When cubic NaCdPbSb (F-43m) is calculated with DFT (PBEsol), the cell volume per atom is 27.3 A^3/atom.
We ran PET-OMat-S (machine-learned potential) on trigonal RhAgNiAl5 (P3m1) (under 4 GPa pressure) and found that its cell volume per atom is 15.0 A^3/atom.
When monoclinic FeNi2Co2Pt4 (Cm) is calculated with r2SCAN meta-GGA, the cell volume per atom is 13.2 A^3/atom.
When trigonal La2Au6Zn (P-3m1) is calculated with vdW-DF3-opt2, the cell volume per atom is 21.4 A^3/atom.
We ran HSE06 hybrid DFT on tetragonal PtRhNiAl3 (P4mm) (uniaxially strained by -1.2% along [110]) and found that its cell volume per atom is 13.1 A^3/atom.
When tetragonal LaZnAlGaPb (P4mm) is calculated with PET-OMAD-S (machine-learned potential) (remark: doubtful: it relaxed to a cell whose proportions differ from the given one's by over 8%), the cell volume per atom is 22.9 A^3/atom.
When akimotoite (MgSiO3) (R-3) (-1.5% uniaxial strain along [1-100]) is calculated with PET-OMAD-S (machine-learned potential), the cell volume per atom is 8.8 A^3/atom. In experiments on unstrained MgSiO3 (R-3), the volume is 8.75 Å³/atom (diffraction).
When orthorhombic Ta2Ni2GeSi (Pmc21) is calculated with r2SCAN+rVV10, the cell volume per atom is 13.5 A^3/atom.